CdP2 in I4122, Cu substituting for Cd, 1 in 8 by GGA-PBEsol => unit-cell edge length a 7.592 Å, cell parameter along the c axis 4.378 Å, ⟨d⟩ from the doped site to its 4 NNs 2.362 Å, change in average atomic volume -3.310 %
Ba5Sn3 in Fmmm, #69, gallium incorporated on the tin sublattice (8-fold site), sublattice concentration 1/12 by GGA-PBEsol => unit-cell edge length a 12.49 Å, lattice parameter b 12.50 Å, cell parameter along the c axis 16.99 Å, ⟨d⟩ from the doped site to its 8 NNs 3.619 Å, change in average atomic volume -0.339 %
InGaTe2 in R-3m, #166 by r²SCAN => unit-cell edge length a 4.281 Å, cell parameter along the c axis 20.98 Å, calculated density 6.580 g cm⁻³, mean nearest-neighbour (NN) spacing 3.010 Å, smallest interatomic separation 2.992 Å
PtTe in R-3m by r²SCAN+D3(BJ) => unit-cell edge length a 3.958 Å, cell parameter along the c axis 20.16 Å, calculated density 11.76 g cm⁻³, mean nearest-neighbour (NN) spacing 2.597 Å, mean layer spacing 6.719 Å; vs experimental value: a = 3.961, c = 19.815 Å (ZrCl-type rhombohedral, 200 K, hexagonal setting, single crystal x-ray diffraction)
Li4WO4 in I4/m by GGA-PBE => unit-cell edge length a 7.793 Å, cell parameter along the c axis 3.103 Å, calculated density 4.858 g cm⁻³, mean nearest-neighbour (NN) spacing 1.921 Å, mean W–neighbor distance (4 nearest neighbors) 1.941 Å
CoTe in P63/mmc, Fe substituting for Co, 25% Fe by GGA-PBEsol (remark: doubtful) => unit-cell edge length a 3.836 Å, cell parameter along the c axis 5.228 Å, ⟨d⟩ from the doped site to its 8 NNs 2.575 Å, change in average atomic volume -0.315 %
GaAl7 in Cmmm, #65, tin incorporated on the gallium sublattice, sublattice concentration 1/4 by GGA-PBEsol => unit-cell edge length a 8.268 Å, lattice parameter b 11.33 Å, cell parameter along the c axis 2.833 Å, ⟨d⟩ from the doped site to its 12 NNs 2.949 Å, change in average atomic volume 1.899 %
Ga4Se3S in P3m1, Si substituting for Ga (site 3 of 4), 25% Si by PBE+D3(BJ) => unit-cell edge length a 3.777 Å, cell parameter along the c axis 15.41 Å, ⟨d⟩ from the doped site to its 4 NNs 2.398 Å, change in average atomic volume -0.411 %
CuCrS2 in R3m, #160, tin incorporated on the chromium sublattice, sublattice concentration 1/7 by r²SCAN => unit-cell edge length a 3.572 Å, cell parameter along the c axis 18.29 Å, ⟨d⟩ from the doped site to its 7 NNs 2.674 Å, change in average atomic volume 3.157 %
TiW in Cmmm, #65 by DFT-LDA => unit-cell edge length a 3.117 Å, lattice parameter b 4.509 Å, cell parameter along the c axis 4.348 Å
AlBN2 in Cm, #8 by rev-vdW-DF2 => unit-cell edge length a 5.662 Å, lattice parameter b 2.721 Å, cell parameter along the c axis 4.843 Å
SnSiGe2 in P3m1, Sb substituting for Sn, under +2% of biaxial strain in the (0001) plane, 1 in 9 by DFT-LDA => unit-cell edge length a 4.146 Å, cell parameter along the c axis 6.699 Å, ⟨d⟩ from the doped site to its 4 NNs 2.620 Å, change in average atomic volume -0.004 %